Simulation summary

r2SCAN+rVV10 gives GeSb2S4 (R-3m) a wavenumber of the lowest-lying optical phonon at the Brillouin zone centre (negative if imaginary) of -42.94 1/cm. DFT-PBEsol gives C40 CrSi2 (P6222) (at 10 GPa) a wavenumber of the lowest-lying optical phonon at the Brillouin zone centre (negative if imaginary) of 210.4 1/cm, a direction-averaged lattice contribution to the thermal conductivity at 300 K of 32.82 W m⁻¹ K⁻¹, a κL (⊥ c, 300 K) of 30.23 W m⁻¹ K⁻¹, a lattice contribution to the c-axis thermal conductivity at 300 K of 38.00 W m⁻¹ K⁻¹ and a mean κ_lat of the monoisotopic crystal at T = 300 K of 34.95 W m⁻¹ K⁻¹. Experiment gives CrSi2 (P6222) at ambient pressure a thermal conductivity of 11.7 W/(m K) (polycrystal, 94% dense, 300 K, less the electrons' part, laser flash), a thermal conductivity of 10.5 W/(m K) (single crystal, in the basal plane, 300 K, less the electrons' part) and a thermal conductivity of 14.5 W/(m K) (single crystal, along c, 300 K, less the electrons' part).